Computed values

Compound & Space group & System & Theory & Remark & Result & lab value \\
\hline
Sn$_{3}$InSb & Cm & - & r²SCAN+rVV10 & - & density 5.64 g/cm³; energy above competing phases 30 meV/atom; cohesive energy 3.22 eV/atom; states at Fermi level 0.00 per eV per atom & - \\
K2MoCrAs2 & P-6 & - & r2SCAN meta-GGA & - & energy of formation -0.34 eV/atom & - \\
Zn$_{3}$Hg$_{2}$Te$_{5}$ & Cmc2$_{1}$ & - & r²SCAN+rVV10 & - & net moment 0.00 μB/atom & - \\
Fe$_{3}$Li$_{2}$O$_{5}$ & Cmcm & - & a test of r²SCAN+U's magnetic order (no splitting calculated) & - & mean altermagnetic splitting in HSE06 0.000 eV & - \\
Ti4RuGe & P21/m & - & r2SCAN meta-GGA & - & volume 15.5 Å³/atom & - \\
MnCdGeO$_{4}$ & Imma & - & r²SCAN+U+rVV10 & - & theoretical band gap 0.76 eV & - \\
Zr$_{3}$O$_{2}$ & Imm2 & - & r2SCAN meta-GGA & - & volume 15.0 Å³/atom & - \\
NbFeNiAs & P21 & - & r²SCAN+rVV10 & - & density 8.64 g/cm³; energy above competing phases 188 meV/atom; cohesive energy 5.20 eV/atom; states at Fermi level 0.45 per eV per atom & - \\
SbO$_{5}$As & C2/c & (2 2 -1)-oriented surface & r2SCAN meta-GGA & - & surface energy 1.03 J/m2 & - \\
AlHfBa & Pnma & - & r2SCAN meta-GGA & - & theoretical band gap 0.00 eV & - \\
BiPb$_{2}$TlSe$_{4}$ & P4/mmm & - & r²SCAN+rVV10 & - & energy of formation -0.49 eV/atom & - \\
fresnoite-type barium titanium germanate & P4bm & - & GW (G₀W₀@r²SCAN) & - & theoretical band gap 6.26 eV & - \\
Ti$_{3}$Fe$_{2}$N$_{3}$ & I4/mmm & - & r2SCAN meta-GGA & - & energy of formation -1.40 eV/atom & - \\
Fe$_{6}$MoTa$_{2}$ & P-6m2 & - & r2SCAN meta-GGA & - & shear modulus 109 GPa; Young's modulus 276 GPa & - \\
Mn2Fe2O7 & Fd-3m & - & r2SCAN meta-GGA & - & volume 9.5 Å³/atom & - \\
Mn$_{3}$Ge$_{2}$Sb$_{8}$ & R-3 & - & r2SCAN meta-GGA & - & largest atomic moment 3.96 μB; magnetisation 0.38 T; size of the spin polarisation at Fermi level 88 %; lead of parallel spins over the best other order 29 meV per magnetic atom & - \\
MoNbCo$_{2}$S$_{6}$ & C2/m & - & r²SCAN+rVV10 & - & density 5.13 g/cm³; energy above competing phases 36 meV/atom; cohesive energy 4.99 eV/atom; states at Fermi level 0.21 per eV per atom & - \\
SnBeNiMg & F-43m & - & r2SCAN meta-GGA & - & net moment 0.00 μB/atom & - \\
ScRuN & P3 & - & r2SCAN meta-GGA & - & net moment 0.00 μB/atom & - \\
HgCuO$_{2}$ & I4$_{1}$/a & - & r²SCAN+U & - & largest altermagnetic splitting 0.30 eV; mean altermagnetic splitting 0.077 eV; lead of the best altermagnetic order over the best other 3.3 meV per magnetic atom & - \\
Sn$_{3}$O$_{2}$ & C2 & - & r²SCAN+rVV10 & - & energy of formation -1.10 eV/atom & - \\
V$_{5}$MgO$_{12}$ & P1 & - & HSE06 hybrid DFT & the magnetic order is undecided & largest atomic moment 1.47 μB; magnetisation 0.14 T; lead of parallel spins over the best other order 0.0 meV per magnetic atom & - \\
Co4CuC4 & P-3m1 & - & r2SCAN meta-GGA & - & energy of formation 0.50 eV/atom & - \\
AlNiMn & Imma & - & r2SCAN meta-GGA & - & energy of formation -0.41 eV/atom & - \\
MoMn$_{3}$O$_{6}$ & R-3 & - & r²SCAN+U & - & largest atomic moment 4.10 μB; magnetisation 0.50 T; lead of parallel spins over the best other order -7 meV per magnetic atom & - \\
CuAl2SbO6 & R3 & - & r²SCAN+rVV10 & - & volume 9.8 Å³/atom & - \\
Mg$_{3}$NF$_{3}$ & Pm-3m & - & r2SCAN meta-GGA & - & bulk modulus 120 GPa & - \\
lead chromate (PbCrO$_{4}$) & P2$_{1}$/c & - & r²SCAN+rVV10 & - & density 6.25 g/cm³; energy above competing phases -97 meV/atom; cohesive energy 4.84 eV/atom & density 6.12 g/cm³ (crocoite, artificial), cohesive energy 2519.2 kJ/mol (standard enthalpy of atomisation at 298 K) \\
orthoferrosilite (ferrous metasilicate) & - & - & r²SCAN+U+rVV10 & - & volume 10.9 Å³/atom & volume 10.94 Å³/atom (diffraction) \\
WLa$_{2}$O$_{5}$ & I4/m & - & r2SCAN meta-GGA & - & largest atomic moment 0.24 μB; magnetisation 0.00 T; lead of parallel spins over the best other order -16 meV per magnetic atom & - \\
VCrF$_{8}$ & P2 & - & r²SCAN+U+rVV10 & - & volume 13.1 Å³/atom & - \\
Cu$_{5}$Ba$_{2}$O$_{10}$ & P2/m & - & r2SCAN meta-GGA & - & density 4.70 g/cm³; energy above competing phases 90 meV/atom; cohesive energy 4.25 eV/atom; states at Fermi level 0.27 per eV per atom & - \\